At the PBEsol level, tetragonal HgPb$_3$Se$_4$ (P4/mmm) shows a C$_{33}$ of 109.7 GPa, a C$_{44}$ of 13.55 GPa, a Poisson's ratio (Hill) of 0.315, a v$_L$ (polycrystal) of 3.148 km/s, a transverse wave speed c$_T$ in a polycrystalline solid of 1.635 km/s and an elastic Debye temperature θ$_D$ of 181.5 K. According to PBEsol, TaW4 (I4/m) (remark: without LO-TO splitting) has a highest optical phonon frequency at Γ of 215 cm-1. At the HSE06 level, Al9WNbHf (No. 42) shows an atomic volume of 15.8 Å^3/atom. According to PET-OMAD-S (machine-learned potential), orthorhombic BeBaSi (Pnma) has a bulk modulus B$_0$ of 40 GPa. At the r2SCAN0 level, monoclinic Sc$_3$YO$_8$ (Cm) shows a computed band gap of 6.47 eV. According to HSE06, orthorhombic MgSeO$_4$ (magnesium selenate) (Cmcm) has a computed band gap of 5.31 eV. At the G0W0+BSE level, monoclinic ScNbO$_4$ (scandium orthoniobate) (C2/m) shows a ground-state direct-exciton binding energy of 0.767 eV, an optical gap (lowest bright exciton) of 4.901 eV and a n$_{BSE}$(589 nm) of 2.135. According to HSE06, Ti2TaCu6 (P6/mmm) (remark: doubtful: it includes the strain energy of another functional's geometry) has a formation energy of 0.01 eV per atom. According to WC, tetragonal Pd$_2$VHf$_2$ (I4/mmm) has a net magnetic moment μ of 0.53 μB/atom. At the LDA level, La2MgZnN (P4/mmm) (at 4.5 GPa) shows a wavenumber of the lowest-lying optical phonon at the Brillouin zone centre (negative if imaginary) of 47.29 cm-1. According to TM, rhombohedral Pb$_4$S$_6$SeTe (R3m) (remark: doubtful: it includes the strain energy of another functional's geometry) has a formation energy of -0.18 eV per atom. According to HSE06, tetragonal Tl$_3$MgBa (I$\bar{4}$m2) has an atomic volume of 31.6 Å^3/atom. According to rev-vdW-DF2, rhombohedral Bi$_3$Sc$_2$Sb$_3$S$_{12}$ (R3) (remark: doubtful: it includes the strain energy of another functional's geometry) has a formation energy of -0.78 eV per atom. At the WC level, C49 zirconium disilicide ((001)-plane biaxial strain: -3%) shows an atomic volume of 15.7 Å^3/atom. As measured, unstrained ZrSi2 (Cmcm) has a volume of 16.79 Å³/atom (diffraction). At the r2SCAN level, monoclinic ZnAuLu$_2$ (Pm) shows an atomic volume of 21.7 Å^3/atom. According to r2SCAN, orthorhombic GaIn$_2$Co$_6$Cr$_3$ (Immm) has an atomic volume of 12.5 Å^3/atom. According to PBEsol0, Ca4BiTe2Br (I4/mmm) (at 2 GPa) (remark: without LO-TO splitting) has a highest optical phonon frequency at Γ of 202 cm-1. According to HSE12, tetragonal CuNa$_4$RbO$_2$Se (P4/mmm) has an electron band mass of 0.63 m₀. At the LDA level, beta-plumbic oxide (P4$_2$/mnm) ((100)-plane biaxial strain: +1.2%) shows an atomic volume of 13.8 Å^3/atom. Measurements on unstrained PbO2 (P42/mnm) find a volume of 13.87 Å³/atom (diffraction). At the r2SCAN level, cubic V$_2$CaO$_4$ (Fd$\bar{3}$m) (remark: doubtful: the run may have ended in a false, metastable or unconverged electronic or spin state) shows a wavenumber of the lowest-lying optical phonon at the Brillouin zone centre (negative if imaginary) of -1107 cm-1. At the WC level, monoclinic Ga$_2$In$_2$NAs$_3$ (Cm) (remark: doubtful: it includes the strain energy of another functional's geometry) shows a formation energy of -0.13 eV per atom. At the PET-OMat-S (machine-learned potential) level, hexagonal Ag$_5$Pt (P$\bar{6}$2m) (remark: without LO-TO splitting) shows a highest optical phonon frequency at Γ of 165 cm-1. According to r2SCAN+SOC, EuMn2P2 (P-3m1) (on the lattice of EuMn2As2) has a net magnetic moment μ of 2.53 μB/atom. According to HSE06, MgSO4 (F-43m) has a computed minimum vertical band gap of 7.108 eV.